hexagonal Mn₆Bi₂P [No. 189], spins ferromagnetic; r2SCAN meta-GGA (remark: doubtful: it relaxed to a cell whose proportions differ from the given one's by over 8%); average volume per atom 17.5 Å³/atom
triclinic La₂Y₃PdPt [No. 2]; PET-OMat-S (machine-learned potential); average volume per atom 28.5 Å³/atom
Pb2CdSnS4 [Imm2]; PET-MAD-S 1.6 (machine-learned potential); average volume per atom 24.8 Å³/atom
Pt2Mo-type VNi₂ [No. 71]; r2SCAN+rVV10; average volume per atom 11.0 Å³/atom; vs experiment: volume 11.57 Å³/atom (diffraction)
Hf2ZrNi4Si4 [Immm], +1% uniaxial strain along [001]; r2SCAN meta-GGA; average volume per atom 14.0 Å³/atom
PbGe3C2 [P3m1], -1.5% biaxial strain in the (11-20) plane; DFT (PBEsol); average volume per atom 17.3 Å³/atom
C12H6Se6 [C2/c], at 4 GPa; r2SCAN+D4; average volume per atom 12.5 Å³/atom; vs experiment: C12H6Se6 (C2/c) at ambient pressure: volume 16.01 Å³/atom (295 K, diffraction)
hexagonal Mn₆NiBi₂ [No. 189], -1% biaxial strain in the (10-10) plane; r2SCAN meta-GGA; average volume per atom 18.5 Å³/atom
monoclinic dibarium trisilicate [No. 4], -0.75% biaxial strain in the (001) plane; DFT (PBEsol); average volume per atom 15.3 Å³/atom; vs experiment: unstrained Ba2Si3O8 (P21): volume 15.67 Å³/atom (diffraction)
NaTaI6 [C2/m], -2% biaxial strain in the (010) plane; PET-MAD-S 1.6+D3(BJ) (machine-learned potential); average volume per atom 36.5 Å³/atom
orthorhombic TiTaCo₄Ir₂ [No. 25]; BEEF-vdW (remark: doubtful); average volume per atom 13.0 Å³/atom
trigonal Ba₂SrAl₂SnO₉ [No. 164]; r2SCAN meta-GGA; average volume per atom 12.4 Å³/atom
tetragonal TiRh [No. 123], -2% biaxial strain in the (001) plane; r2SCAN-L; average volume per atom 14.6 Å³/atom; vs experiment: unstrained TiRh (P4/mmm): volume 14.60 Å³/atom (diffraction)
monoclinic HfTa₂Pt₂S₁₀ [No. 12], at 4.5 GPa; r2SCAN+D3(BJ); average volume per atom 18.3 Å³/atom
orthorhombic lutetium oxide [No. 63], -2% biaxial strain in the (010) plane; r2SCAN meta-GGA; average volume per atom 12.3 Å³/atom; vs experiment: unstrained Lu2O3 (I213): volume 13.94 Å³/atom (diffraction)
rhombohedral Ni₄GeS₄Se [No. 160]; N12; average volume per atom 13.7 Å³/atom
cubic perovskite calcium ruthenium trioxide; HSE06 hybrid DFT; average volume per atom 11.6 Å³/atom; vs experiment: CaRuO3 (Pnma): volume 11.29 Å³/atom (diffraction)
Nb3Sb2 [R-3m], at 2 GPa; PET-OMat-S (machine-learned potential); average volume per atom 21.2 Å³/atom
orthorhombic BaCaAl₄Se₄Te₄ [No. 21]; SCAN; average volume per atom 30.8 Å³/atom
Ti4Ru [R-3m]; r2SCAN meta-GGA; average volume per atom 16.0 Å³/atom
SrLuF5 [Immm]; PET-MAD-S 1.6 (machine-learned potential); average volume per atom 18.9 Å³/atom
Ga2Al5P4Bi3 [R3m]; optPBE-vdW; average volume per atom 25.9 Å³/atom
stannite Cu2CdSiTe4 [I-42m]; HSE12s; average volume per atom 28.4 Å³/atom
PbSnTe2 [P4/mmm]; DFT (PBEsol); average volume per atom 32.1 Å³/atom
monoclinic In₂AsP [No. 8]; DFT (PBEsol); average volume per atom 26.8 Å³/atom
Co4Mo3 [I4/mmm]; r2SCAN meta-GGA; average volume per atom 12.5 Å³/atom
rhombohedral Co₄Ga₃Al [No. 166], at 3 GPa; PET-MAD-S 1.6 (machine-learned potential); average volume per atom 11.2 Å³/atom
CsGeN [P4/nmm]; PET-MAD-S 1.6+D3(BJ) (machine-learned potential); average volume per atom 32.3 Å³/atom
tetragonal Ti₄FeCo₃ [No. 123]; EAM (force field); average volume per atom 14.1 Å³/atom
TaPd3 [Pmmn]; r2SCAN meta-GGA; average volume per atom 15.2 Å³/atom; vs experiment: TaPd3 (I4/mmm): volume 15.01 Å³/atom (diffraction)
orthorhombic La₈IrRuZn₆ [No. 65], at 1 GPa; DFT (PBEsol); average volume per atom 23.8 Å³/atom
orthorhombic NiCuAl [No. 74], at 1.5 GPa; HSE06 hybrid DFT; average volume per atom 12.4 Å³/atom